Calculated properties

Formula & Symmetry & experiment & Functional & Volume [Å³/atom] \\
\hline
Zn5S2Te3 & R3m & - & DFT (PBEsol) & 24.3 \\
CuTiGe & Cmcm & - & DFT (PBE) & 14.8 \\
Cs$_{3}$K$_{3}$ZnSe$_{4}$ & P6$_{3}$mc & - & PET-OMat-S (machine-learned potential) & 37.8 \\
stannous oxide (SnO) & Pmn2$_{1}$ & SnO (P4/nmm): volume = 17.48 Å³/atom (diffraction) & rev-vdW-DF2 & 19.0 \\
LuAlO3 & R-3c & - & SCAN & 9.7 \\
Sc3AlN4 & Pm-3m & - & DFT (PBEsol) & 10.6 \\
ScIn$_{2}$Cu$_{3}$O$_{6}$ & C2/m & - & LDA+U & 13.0 \\
ordered Nb$_{0.5}$Ta$_{0.5}$C & P4/mmm & - & MACE-MPA-0 (machine-learned potential) & 11.3 \\